Formula & Space group & Method & Result & measured \\
\hline
KAu3S2 & P63mc & HSEsol & calculated least direct gap 2.99 eV; density 6.90 g/cm³ & - \\
orthorhombic BaCdOS & Cmcm & HSE06 & calculated least direct gap 2.78 eV & - \\
trigonal BaAlSiH & P3m1 & HSE06 & calculated least direct gap 1.63 eV & - \\
monoclinic YCuS2 & P21/c & HSE06 & calculated least direct gap 2.26 eV & - \\
trirutile-type Li2TiF6 & - & HSE06 & calculated least direct gap 6.79 eV & - \\
LuYCl3 & C2/m & HSEsol & calculated least direct gap 1.39 eV; density 4.98 g/cm³; energy above competing phases -1 meV/atom & - \\
Ruddlesden-Popper SrLa2Al2O7 & I4/mmm & r2SCANh & calculated least direct gap 4.47 eV; density 6.13 g/cm³; energy above competing phases 5 meV/atom & - \\
B2O2NH & Cc & HSE06 & calculated least direct gap 8.26 eV; density 3.09 g/cm³ & - \\
rhombohedral LiAgPdI6 & R-3 & HSE06 & calculated least direct gap 0.95 eV & - \\
RaCd2As2 & P63/mmc & HSE06 & calculated least direct gap 0.32 eV; density 6.94 g/cm³; energy above competing phases 12 meV/atom & - \\
cubic PBrCl4 & P-43m & r2SCAN+D4 & calculated least direct gap 2.82 eV & - \\
triclinic (NO2)CoNF4 & P-1 & r2SCAN+U+rVV10 & calculated least direct gap 2.65 eV & - \\
trigonal Na3CoAl2O6 & P-3m1 & r2SCAN+U & calculated least direct gap 3.13 eV & - \\
wolframite-type GaTaO4 & P2/c & HSE06 & calculated least direct gap 5.38 eV & - \\
rhombohedral Na3Co5O8 & R-3m & r2SCAN+U & calculated least direct gap 2.39 eV & - \\
tetragonal HgBe4S5 & I-4 & HSE06 & calculated least direct gap 4.28 eV & - \\
yavapaiite-type BaHf(PO4)2 & - & r2SCAN & calculated least direct gap 5.70 eV & - \\
monoclinic NaAgAl2S4 & Pc & HSE06 & calculated least direct gap 3.97 eV & - \\
monoclinic NaLu2CuS4 & C2/m & HSE06 & calculated least direct gap 0.96 eV & - \\
BPN2F2 & P21 & r2SCAN & calculated least direct gap 6.67 eV & - \\
orthorhombic CsSnI3 & Pnma & HSE06 & calculated least direct gap 1.07 eV & - \\
CdPoO3 & P213 & HSE06 & calculated least direct gap 3.80 eV & - \\
trigonal LuMg2InTe5 & P3m1 & HSE06 & calculated least direct gap 1.18 eV & - \\
tetragonal Na2FeAgAs2 & P-4m2 & HSE06 & calculated least direct gap 1.03 eV & - \\
rhombohedral Hg3InBr3Cl3 & R-3 & HSE06 & calculated least direct gap 2.75 eV & - \\
rhombohedral SiAsH & R-3 & r2SCAN+rVV10 & calculated least direct gap 2.65 eV & - \\
stannite Cu2ZnGeSe4 & I-42m & HSE06 & calculated least direct gap 0.88 eV; density 5.46 g/cm³ & density = 5.5 g/cm³ (tetragonal stannite, observed); Cu2ZnGeSe4 (I-4): band gap = 1.38 eV (powder, diffuse reflectance) \\
hexagonal KMg(CO3)F & P-6c2 & HSE06 & calculated least direct gap 7.16 eV; density 2.57 g/cm³; energy above competing phases -7 meV/atom & - \\
triclinic MnV2O5 & P-1 & PBE+U & calculated least direct gap 0.81 eV & - \\
monoclinic CsNaCuS3 & C2 & r2SCAN & calculated least direct gap 1.91 eV & - \\
MgInPTe & Pmn21 & HSE06 & calculated least direct gap 1.94 eV; density 4.22 g/cm³ & - \\
tetragonal Sr2RhH5 & I4mm & HSE06 & calculated least direct gap 1.29 eV & - \\